PBE gives a 2D form of HfSTe a unit-cell edge length a of 3.753 angstrom, a lattice parameter b of 6.563 angstrom, an average nearest-neighbor distance ⟨d_NN⟩ of 2.664 angstrom and a separation of the outermost nuclei along the surface normal of 3.814 angstrom. PBEsol predicts that Cd2ZnSe3 (space group I-4m2) has a unit-cell edge length a of 4.183 angstrom, a length of lattice vector c of 17.96 angstrom, a mass density of 5.572 g/cm3 and an average nearest-neighbor distance ⟨d_NN⟩ of 2.547 angstrom. LDA predicts that MoSSe (space group P-6m2) has a harmonic average of the effective mass of holes over crystal directions of 0.804 mₑ. r²SCAN gives PbZrCl6 (space group Pmma) (remark: doubtful: it includes the strain energy of another functional's geometry) an enthalpy of formation of -1.50 eV/atom. PBE predicts that delta-V2O5 (space group C2/c) has a mean atomic volume of 10.6 Å^3/atom. Experimentally, V2O5 (Pmmn) has a volume of 12.80 Å³/atom (292 K, diffraction). PBEsol gives Al5P2As2Sb (space group Imm2) (remark: without LO-TO splitting) a top zone-centre optical mode of 424 cm-1. PBE gives CrNbO4 (space group Cmmm) (spins alternating (110) planes) a mass density of 5.259 g/cm3 and an average nearest-neighbor distance ⟨d_NN⟩ of 1.994 angstrom. CHGNet 0.3.0 (machine-learned potential) gives SnGeSiO6 (space group P2) a mean atomic volume of 17.8 Å^3/atom. PBE+D3(BJ)+U predicts that a sheet of CuSnO2 (+2% uniaxial strain along a shortest lattice vector) (remark: doubtful) has a DOS within ~0.2 eV of E_F of 0.273 states/eV per atom and a total energy per atom referenced to zero strain of 2.109 meV atom⁻¹. PBEsol predicts that ScVNb2O8 (space group C222) has a mean atomic volume of 12.5 Å^3/atom. PBEsol gives Ni2GeSi (space group P21/m) a theoretical band gap of 0.00 eV. PBEsol gives GeSi5 (space group P3m1) an enthalpy of formation of 0.01 eV/atom. PBE gives V2TaNbO8 (space group Immm) ((110)-layered antiferromagnetic order) (remark: doubtful) a DOS within ~0.4 eV of E_F of 0.668 states/eV per atom. PBEsol predicts that ScHfCo4 (space group F-43m) has an enthalpy of formation of -0.39 eV/atom. r2SCAN+D3(BJ) gives ScHO2 (space group Cmc21) (at p = 2 GPa) (remark: doubtful) a harmonic average of the effective mass of holes over crystal directions of 1.066 mₑ. PBEsol predicts that Mn2SeTe (space group P-6m2) (+1.2% biaxial strain in the (0001) plane) has a largest on-site spin moment of 3.998 μB. HSE06 predicts that TiWO5 (space group Pmc21) has a theoretical band gap of 2.17 eV. EAM (force field) predicts that Fe6CoPt (space group P4/mmm) ((001) plane strained biaxially by +1%) has a total energy per atom referenced to zero strain of 1.564 meV atom⁻¹ and a mean biaxial stress (tension positive) of 2.185 GPa. PBEsol gives ScNaZr2O6 (space group I-42m) a mass density of 4.617 g/cm3, an average nearest-neighbor distance ⟨d_NN⟩ of 2.146 angstrom, a unit-cell edge length a of 5.495 angstrom, a length of lattice vector c of 8.251 angstrom and a ⟨d⟩ from the Na site to its 20 NNs of 3.095 angstrom. PBEsol gives W2Mo (space group I4/mmm) a unit-cell edge length a of 3.145 angstrom, a length of lattice vector c of 9.439 angstrom, a mass density of 16.49 g/cm3 and an average nearest-neighbor distance ⟨d_NN⟩ of 2.724 angstrom. LDA gives MnCo (space group Pm-3m) a DOS within ~0.2 eV of E_F of 1.015 states/eV per atom, an average electron speed at the Fermi level of 2.947 10⁵ m/s, a spin polarization near the Fermi level of 76.22 %, a G_VRH of 115.5 GPa, an E_VRH of 299.7 GPa and an elastic stiffness constant C11 of 348.3 GPa. PBE predicts that Pt6BiSb (space group I4mm) has a mean atomic volume of 17.8 Å^3/atom. PBE predicts that B31 NiSi has a DOS within ~0.2 eV of E_F of 0.260 states/eV per atom. PBE+D3(BJ) predicts that TaW3Se5Te3 (space group Pm) (uniaxial strain ∥ [100]: -0.75%) has a total energy per atom referenced to zero strain of 0.638 meV atom⁻¹ and a uniaxial stress (tension positive) of -1.209 GPa. PBE gives MoP (space group P-6m2) (-1.5% biaxial strain parallel to (0001), zero out-of-plane strain) a theoretical band gap of 0.00 eV. In the lab, unstrained MoP (P-6m2) shows a band gap of 0 eV (a metal, no gap). vdW-DF-cx predicts that Ag2PbO2 (space group C2/c) (+3% biaxial strain in the (001) plane) (remark: doubtful) has a harmonic average of the effective mass of holes over crystal directions of 1.147 mₑ. r²SCAN gives NaCl-type LaS a mean atomic volume of 25.5 Å^3/atom. In the lab, it shows a volume of 24.24 Å³/atom (diffraction). r²SCAN gives fcc Fe (space group Fm-3m) a mean atomic volume of 12.1 Å^3/atom. Experimentally, Fe (Fm-3m) has a volume of 11.89 Å³/atom (diffraction). PBEsol gives RbAu3PI (space group P3m1) (applied [11-20]–[0001] shear of +1.5%) a total energy per atom referenced to zero strain of 0.223 meV atom⁻¹ and a shear stress of 0.154 GPa. PET-MAD-S 1.6 (machine-learned potential) gives PbSiGe2 (space group P3m1) a G_VRH of 29.04 GPa, an E_VRH of 74.18 GPa, an elastic stiffness constant C11 of 94.20 GPa, an elastic stiffness constant C12 of 37.89 GPa, an elastic stiffness constant C13 of 28.81 GPa and an elastic stiffness constant C33 of 120.9 GPa. PBEsol gives HfNbTi2O8 (space group Pmmm) (+1% biaxial strain in the (001) plane) a mean atomic volume of 11.4 Å^3/atom. PBE gives PdNiGeSi (space group Pmc21) a theoretical band gap of 0.00 eV.